r2SCAN meta-GGA gives D022 TaAl3 (space group I4/mmm) a volume of 15.6 Å³/atom. In the lab, it shows a volume of 15.75 Å³/atom (293 K, diffraction). DFT-LDA predicts that tetragonal CsNa2CuS2 (space group P4mm) has a mean electron mass of 0.19 m_e. DFT (PBE) gives Zn2SnGeO6 (space group C2/m) (-1% uniaxial strain along [001]) a mean electron mass of 0.22 m_e. LDA+U gives R-phase BiFeO3 (+2% uniaxial strain along [0001]) (remark: not the ground state) a net moment of 1.00 μB/atom. As measured, BiFeO3 (perovskite) has a saturation moment per atom of 0.01 μB (in a saturating field, 5 K, weak ferromagnetism of canted antiferromagnet, epitaxial film, SQUID magnetometry). r2SCAN meta-GGA gives calcite-type InBO3 (-1.5% biaxial strain in the (10-10) plane) a volume of 10.3 Å³/atom. In the lab, unstrained InBO3 (R-3c) shows a volume of 10.36 Å³/atom (296 K, diffraction). DFT (PBEsol) gives HfW3Se8 (space group P1) a density of states within about 0.4 eV of the Fermi level of 0.520 states/eV per atom. HSE06@PBE gives Pb2ZrSnO6 (space group P4mm) (+1% biaxial strain in the (110) plane) a computed band gap of 3.45 eV. DFT (PBEsol) gives rhombohedral NaSbSeTe (space group R3m) a lattice constant a of 4.220 Å, a lattice constant c of 21.80 Å, a density of 5.205 g/cm³ and a mean distance to the nearest neighbour of 2.954 Å. optB88-vdW gives a sheet of PbBr2 an electron affinity of 4.51 eV. PET-OMAD-S (machine-learned potential) predicts that inverse spinel MgGa2O4 (space group Imma) (+0.75% uniaxial strain along [001]) has an energy relative to the unstrained cell of 0.352 meV/atom and a uniaxial stress, positive in tension of 1.449 GPa. DFT (PBEsol) predicts that trigonal Zn6S5Se (space group P3m1) (-0.75% biaxial strain in the (0001) plane) has a hole mass (harmonic mean over directions) of 0.403 m_e, an energy relative to the unstrained cell of 1.249 meV/atom and a mean in-plane stress, positive in tension of -1.167 GPa. DFT (PBE) predicts that RbNaF2 (space group R-3m) has a density of 3.396 g/cm³, a mean distance to the nearest neighbour of 2.548 Å, a lattice constant a of 3.669 Å, a lattice constant c of 18.43 Å and a mean distance from the Rb site to its 6 nearest neighbours of 2.778 Å.